DFT (PBEsol) run on niobium monosulfide (NbS) in P3m1, vanadium on the Nb site, 1 out of 18 finished: density of states N(E) averaged over approximately EF ± 0.4 eV = 0.592 states/eV per atom
PET-OMat-S (machine-learned potential) run on Cd8MgSnS2Te4Se4 in P2/m finished: bulk modulus = 45 GPa
HISS run on Mg6IrBi2 intermetallic in P31m, neutral Bi antisite on the Mg site (9-fold site), calculated in a cell of 27 atoms finished: density of states N(E) averaged over approximately EF ± 0.4 eV = 0.199 states/eV per atom
r2SCAN meta-GGA run on Ba3Sr2In4 intermetallic in P-3m1, Na on the Sr site, 1 out of 8 finished: ΔE_sub = 0.78 eV
HSE06 hybrid DFT run on sodium aluminum selenide (NaAlSe2) in C2/m, (001) slab, 16.9 Å slab finished: mean nearest-neighbour (NN) spacing = 2.474 Å, extent of the slab's atomic coordinates along the surface normal = 15.82 Å, closest atom–atom distance = 2.217 Å
DFT (PBEsol) run on SrAl6HfO12 in C2, neutral O vacancy (site 2 of 6), 40-atom cell finished: calculated maximum gap around the Fermi energy = 2.664 eV, calculated HOMO-LUMO gap = 2.664 eV
HISS run on Ag2Cu3 in P4/mmm, (100) surface, 6.9 Å film (remark: doubtful: it includes the strain energy of another functional's geometry) finished: surface energy σ = 1.13 J/m^2
HSE06 hybrid DFT run on Co5Pd3 intermetallic in P3m1, (11-20) slab, 6.5 Å slab (remark: doubtful: it includes the strain energy of another functional's geometry) finished: surface energy σ = 1.51 J/m^2
r2SCAN meta-GGA run on tungsten ruthenium germanide (WRuGe2) in Fm-3m, neutral Ru monovacancy, calculated in a cell of 32 atoms finished: mean outward relaxation of the nearest neighbours around the defect = 0.087 Å, max. displacement of host atoms = 0.087 Å
r2SCAN meta-GGA run on Ga2Al2NP3 in P3m1, neutral P antisite on the Ga site (next to 1 N), calculated in a cell of 32 atoms finished: max. displacement of host atoms = 0.270 Å
SCAN+rVV10 run on Zn4SiGe3O12 in R3 finished: hole effective mass (harmonic mean over directions) = 2.296 m_0
r2SCAN meta-GGA run on sodium aluminum lead oxide (NaAlPb2O6) in R3 (remark: doubtful) finished: hole effective mass (harmonic mean over directions) = 3.126 m_0
HISS+SOC run on MgHg2SeTe2 in Cm, (010) slab, 9.0 Å slab finished: VBM depth below vacuum = 5.99 eV
LAK run on magnesium cadmium zinc sulfide (MgCd2Zn3S6) in P31m, (10-10) slab, 11.7 Å slab finished: electron affinity (EA) = 3.54 eV
DFT (PBEsol) run on chromium tin selenide (CrSn4Se8) in R-3m, neutral B at an interstitial site, calculated in a cell of 26 atoms finished: density of states N(E) averaged over approximately EF ± 0.4 eV = 0.303 states/eV per atom, spin polarisation of the electronic states near the Fermi level = 15.37 %, net μ_spin per cell = 5.846 Bohr magnetons, largest atomic spin magnetic moment = 2.849 Bohr magnetons
TM run on YbZnPb intermetallic, slab model of the (10-10) surface, about 8 Å thick, with mercury in place of the outermost zinc (remark: 4f levels left out) finished: calculated bandgap energy = 0.00 eV
vdW-DF-cx run on barium lanthanum tantalum oxide (Ba2LaTaO6) in R-3, Ir on the Ta site, 1 out of 4 finished: calculated maximum gap around the Fermi energy = 2.265 eV, calculated HOMO-LUMO gap = 0.000 eV
DFT (PBEsol) run on LaBS3 in P21/m, (100) slab, 15.1 Å slab finished: calculated minimum direct band gap = 1.331 eV [measured: bulk LaBS3 (Pna21): band gap 3.18 eV]
r2SCAN meta-GGA run on In2Ga2PAs3 in Pm, N on the As site (site 6 of 6), 1 out of 12 finished: ΔE_sub = 1.67 eV
DFT (PBEsol) run on ZnHfO3 in R-3 finished: bulk modulus = 171 GPa
rVV10 run on Bi2Sb2Se3Te3 in P2/m finished: E_form = -0.22 eV per atom
r²SCAN+rVV10 run on cobalt platinum nickel silicide (CoPtNiSi3) in R3m, (11-20) slab, 7.4 Å slab (remark: doubtful: the cells may differ in a second way, such as a distortion that only some of them made, so their differences needn't come from the stated change) finished: surface energy σ = 1.94 J/m^2
r2SCAN meta-GGA run on CaRh2P2 in I4/mmm, As substituting for P, 10% As finished: density of states N(E) averaged over approximately EF ± 0.4 eV = 0.519 states/eV per atom
HSEsol run on cesium lithium cadmium oxide (CsLiCdO2) in P-1, (010) slab, 5.6 Å slab finished: calculated bandgap energy = 2.63 eV
DFT-LDA run on germanium monosulfide (GeS) in Amm2, neutral H at an interstitial site, germanium-rich, 24 atoms/cell (remark: doubtful: it includes the strain energy of another functional's geometry) finished: defect formation enthalpy ΔHf = 0.37 eV
HSE03 run on cobalt nickel arsenide (CoNiAs) in F-43m, (110) slab, 7.6 Å slab (remark: doubtful: it includes the strain energy of another functional's geometry) finished: surface energy σ = 1.42 J/m^2
r²SCAN+rVV10 run on K2BaCuN6O12 in Fmmm, neutral N vacancy (site 2 of 3), 44-atom cell, from the pure elements (remark: doubtful: it includes the strain energy of another functional's geometry) finished: defect formation enthalpy ΔHf = 1.19 eV
DFT (PBEsol) run on Ag4Sn intermetallic in I4/m, (110) slab, 4.6 Å slab finished: work function φ = 4.13 eV
r2SCAN meta-GGA run on Ti2TaZn6 intermetallic in P6/mmm, (10-10) slab, 6.3 Å slab finished: work function φ = 4.81 eV
EV93 run on nickel titanium oxide (NiTi2O5) in Cmcm finished: magnetic moment per atom = 0.25 μB per atom
N12-SX run on CaPS3, C on the P site in a sheet, 1 out of 6 finished: net μ_spin per cell = 1 Bohr magnetons
DFT (PBEsol) run on FeZn intermetallic in P4/mmm finished: volume = 12.0 Å³/atom